First-principles data

formula & space group & system & observed & functional & remark & result \\
\hline
rhombohedral Pt$_{3}$NiAl$_{4}$ & R3 & Li$_{\mathrm{Ni}}$, substitution level 1/4 & - & MACE-MPA-0 (machine-learned potential) & - & energy of substitution 0.38 eV \\
Ga4Te3Se & P3m1 & - & - & r2SCAN+D3(BJ) & - & computed largest spacing between adjacent energy levels near the Fermi level 0.723 eV; computed energy gap between occupied and unoccupied states 0.723 eV \\
tetragonal AlVO$_{4}$ & I$\bar{4}$m2 & (100) surface plane, slab thickness = 3.7 Å & - & DFT-LDA & doubtful: it includes the strain energy of another functional's geometry & surface energy per unit area 0.49 J m⁻² \\
W4Se5Te3 & Cm & - & - & mBJ & - & computed largest spacing between adjacent energy levels near the Fermi level 0.682 eV; computed energy gap between occupied and unoccupied states 0.682 eV \\
K2AlInTe4 & I-42m & - & - & r2SCAN meta-GGA & - & E$_{f}$ -0.93 eV per atom \\
beta-Ge$_{3}$N$_{4}$ & - & (0001) surface plane, slab thickness = 7.7 Å & - & PBE0@PBE & - & computed energy band gap 2.87 eV \\
ZrO2 & P42/nmc & (100) surface, 9.1 Å film & ZrO2 (tetragonal, P42/nmc): mean surface energy 0.9 J/m² (powder, nanostructure, surface enthalpy, nanocrystalline, area from XRD crystallite size, oxide melt solution calorimetry) & rigid-ion Morse (force field) & doubtful & surface energy per unit area 2.47 J m⁻² \\
half-Heusler LiZnAs & - & - & a = 5.94 Å (powder), density 4.58 g/cm³ (zincblende) & DFT (PBE) & - & lattice parameter along the a axis 5.972 Å; D$_{calc}$ 4.592 g/cc; avg. NN distance r$_{NN}$ 2.586 Å; mean separation ⟨d⟩ between arsenic and its 8 closest neighbors 2.586 Å \\
AlAs & - & (110) surface plane, slab thickness = 12.2 Å & AlAs (F-43m): electron affinity 3.5 eV (approximate value) & BLYP & - & E$_{vac}$ − E$_{CBM}$ 3.90 eV \\
rhombohedral TlYS$_{2}$ & R$\bar{3}$m & - & - & DFT (PBEsol) & - & atomic volume 25.0 Å³/atom \\
orthorhombic HfTiSi$_{4}$ & Amm2 & - & - & PET-MAD-S 1.6 (machine-learned potential) & - & E$_{f}$ -0.54 eV per atom \\
tetragonal RuPd$_{2}$NiGe$_{2}$ & P4/nmm & - & - & SevenNet-0 (machine-learned potential) & - & atomic volume 14.6 Å³/atom \\
orthorhombic NbMn & Cmmm & (010) surface plane, slab thickness = 13.4 Å & - & DFT (PBEsol) & - & density of states within about 0.2 eV of the Fermi energy 1.118 states/eV per atom; spin polarization near E$_{F}$ 10.04 %; maximum local spin moment 1.591 μ_B \\
monoclinic HfZrSe$_{2}$Te$_{2}$ & Pm & 2D sheet, 1L & - & PBE+D3(BJ) & doubtful & workfunction 4.80 eV \\
moncheite (PtTe$_{2}$) & - & (10$\bar{1}$0) surface plane, slab thickness = 14.0 Å & - & DFT (PBE) & doubtful: it includes the strain energy of another functional's geometry & surface energy per unit area 0.50 J m⁻² \\
InAlS3 & Cc & - & - & DFT-LDA & - & CBM effective mass 0.27 m0 \\